Computed values

OsCd2C6N6 in P-31m by HSE -> theoretical widest gap near the Fermi level 3.762 eV, theoretical gap between filled and empty levels 3.762 eV
ordered In1.5Ga0.5O3 in R-3 by HISS -> theoretical widest gap near the Fermi level 4.184 eV, theoretical gap between filled and empty levels 4.184 eV
silicon pyrophosphate (SiP2O7) in P2_1/c, In_Si defect, 1/4 substitution by r²SCAN -> theoretical widest gap near the Fermi level 5.692 eV, theoretical gap between filled and empty levels 0.000 eV
thortveitite-type yttrium pyrosilicate, Ca_Y defect, 1/6 substitution by HSE -> theoretical widest gap near the Fermi level 5.787 eV, theoretical gap between filled and empty levels 0.438 eV, net spin moment of the cell 1 μB, largest spin moment on one atom 0.297 μB
ramsdellite-type titania, Ag_Ti defect, 1/8 substitution by HSE -> theoretical widest gap near the Fermi level 1.708 eV, theoretical gap between filled and empty levels 1.708 eV, net spin moment of the cell 1 μB, largest spin moment on one atom 0.495 μB [experiment: undoped TiO2 (phase not stated): band gap = 3.2 eV]
CsCrP2S7 in C2 by HSE -> theoretical widest gap near the Fermi level 2.921 eV, theoretical gap between filled and empty levels 2.921 eV, largest spin moment on one atom 2.943 μB
TiRuFeGe in F-43m by DD-r2SCANH -> theoretical widest gap near the Fermi level 0.659 eV, theoretical gap between filled and empty levels 0.659 eV
NaAuC2 in P4/mmm by HISS+SOC -> theoretical widest gap near the Fermi level 2.002 eV, theoretical gap between filled and empty levels 2.002 eV
Cu2HgBr3I in Cm by HSE -> theoretical widest gap near the Fermi level 1.599 eV, theoretical gap between filled and empty levels 1.599 eV
Rb2P3 in Fmmm, Rb_i^{0} defect, 30-atom simulation cell by r2SCAN+D3(BJ)-ATM -> theoretical widest gap near the Fermi level 0.844 eV, theoretical gap between filled and empty levels 0.000 eV
Mg3Cd3S5Te in Cm, Va_S^{0} defect (site 5 of 5), 36-atom simulation cell by HSE -> theoretical widest gap near the Fermi level 2.454 eV, theoretical gap between filled and empty levels 2.454 eV
NbSeI3 in C2/c by HSE06+D3 -> theoretical widest gap near the Fermi level 1.586 eV, theoretical gap between filled and empty levels 1.586 eV
CaMg5P4 in P-3m1, Va_P^{0} defect (next to 7 Mg), 40-atom simulation cell by r²SCAN (remark: doubtful) -> theoretical widest gap near the Fermi level 0.674 eV
CsCaSbCl6 in P312, Pb_Sb defect, dopant: Pb, 25% by LDA -> theoretical widest gap near the Fermi level 3.182 eV, theoretical gap between filled and empty levels 0.220 eV
Ga3Al3P4As2 in P-4m2, In substituting for Ga (next to 4 As), 1 in 12 by GGA-PBEsol -> theoretical widest gap near the Fermi level 1.244 eV, theoretical gap between filled and empty levels 1.244 eV
rubidium tetrachloromanganate(II) (Rb2MnCl4) in I4/mmm, Br_Cl defect (next to 1 Mn), 1/16 substitution by RS-DDH -> theoretical widest gap near the Fermi level 6.497 eV, theoretical gap between filled and empty levels 6.497 eV, net spin moment of the cell 0.000 μB, largest spin moment on one atom 4.609 μB
TlMo2O2Cl7 in Pmmn, Va_Cl^{0} defect (site 1 of 3), 24-atom simulation cell by HSE (remark: doubtful) -> theoretical widest gap near the Fermi level 0.775 eV
SrIr2P2 in P3_2, Pt_Ir defect (site 2 of 2), 1/18 substitution by HSE -> theoretical widest gap near the Fermi level 0.396 eV, theoretical gap between filled and empty levels 0.000 eV
AgSbS in Pnma by HSE -> theoretical widest gap near the Fermi level 0.897 eV, theoretical gap between filled and empty levels 0.897 eV
InGa5BAs7 in R3m, Be_Ga defect (site 3 of 5), dopant: Be, 5% by HSE -> theoretical widest gap near the Fermi level 0.303 eV, theoretical gap between filled and empty levels 0.000 eV
elpasolite Rb2NaCrF6, Cs_Rb defect, 1/6 substitution by HSE -> theoretical widest gap near the Fermi level 5.791 eV, theoretical gap between filled and empty levels 5.791 eV, net spin moment of the cell 9 μB, largest spin moment on one atom 2.584 μB
NaMnO4 in P21/c by DD-RSH-CAM -> theoretical widest gap near the Fermi level 5.937 eV, theoretical gap between filled and empty levels 5.937 eV
Ag4CdGe2S7 in Cc, Se substituting for S (site 2 of 7), 1 in 14 by HISS -> theoretical widest gap near the Fermi level 2.209 eV, theoretical gap between filled and empty levels 2.209 eV
Ca4Bi6O13 in Pm, K_Ca defect, 1/8 substitution by HSE -> theoretical widest gap near the Fermi level 1.737 eV, theoretical gap between filled and empty levels 1.298 eV, net spin moment of the cell 1 μB, largest spin moment on one atom 0.256 μB [experiment: undoped Ca4Bi6O13 (Amm2): band gap = 2.82 eV (powder, diffuse reflectance)]
ScRhTe in F-43m, Co_Rh defect, 1/8 substitution by r2SCAN+rVV10 -> theoretical widest gap near the Fermi level 0.864 eV, theoretical gap between filled and empty levels 0.864 eV
AgAlSnTe4 in I-4, Ag_Al^{0} defect, 35-atom simulation cell by PBEsol+D3(BJ) -> theoretical widest gap near the Fermi level 0.262 eV, theoretical gap between filled and empty levels 0.000 eV
ordered Sc0.25In0.5Al0.25N in P3m1 by r²SCAN -> theoretical widest gap near the Fermi level 1.310 eV, theoretical gap between filled and empty levels 1.310 eV
ordered ZnSe0.125Te0.875 in Cm, Va_Zn^{0} defect (site 4 of 6), 32-atom simulation cell by GGA-PBEsol -> theoretical widest gap near the Fermi level 1.065 eV, theoretical gap between filled and empty levels 0.000 eV
β-gallium(II) sulfide in P6_3/mmc, Pd_Ga defect, 1/16 substitution by rev-vdW-DF2 -> theoretical widest gap near the Fermi level 0.713 eV, theoretical gap between filled and empty levels 0.000 eV [experiment: undoped GaS (P63/mmc): band gap = 2.5 eV]
K2CaSn2S4 in C2/m, neutral S vacancy (5-fold site), 27-atom cell by HSE -> theoretical widest gap near the Fermi level 1.594 eV, theoretical gap between filled and empty levels 1.594 eV
ordered In0.4Al0.6P0.2As0.8 in R3m, Va_Al^{0} defect (next to 3 As and 1 P), 40-atom simulation cell by HSE (remark: doubtful: the moment doesn't fit the electron count, so bands are partly filled on this k-mesh) -> theoretical widest gap near the Fermi level 0.524 eV, theoretical gap between filled and empty levels 0.000 eV, net spin moment of the cell 2 μB, largest spin moment on one atom 0.309 μB
Al2BP2As in P3m1, Se substituting for P (next to 1 B), 1 in 18 by HSE -> theoretical widest gap near the Fermi level 1.784 eV, theoretical gap between filled and empty levels 0.000 eV